First-principles data

When Ni2SnZr2 (P42/mnm, No. 136) is calculated with r²SCAN, the V/N is 17 Å³/atom. When Ni2SnZr2 (P4/mbm) is measured, the volume is 17.05 Å³/atom (diffraction).
We ran r²SCAN on a (001)-oriented CuNi12VZn2 surface (P4/mmm, No. 123) and found that its γ_surf is 2.2 J m-2.
We ran HSE06+D3 on CdLi2Se4Si (I-42m, No. 121) and found that its V/N is 22 Å³/atom.
We ran HSE06 on alpha-germanium selenide and found that its theoretical direct band gap is 1.38 eV. When it is measured, the smallest direct gap is 1.15 eV (single crystal, room-temperature absorption).
We ran HSE06 on BaPb2O3 (P-3) and found that its theoretical direct band gap is 3.03 eV.
We ran r²SCAN on a (0001)-oriented Al5Co4Mn surface (R-3m, No. 166) and found that its work function φ is 3.9 eV.
When the (118) surface of TaNb2Ni9 (I4/mmm) (no spin) is calculated with r²SCAN, the γ_surf is 2.6 J m-2.
When BaSiP2 (I-42d) is calculated with r²SCAN, the V/N is 25 Å³/atom.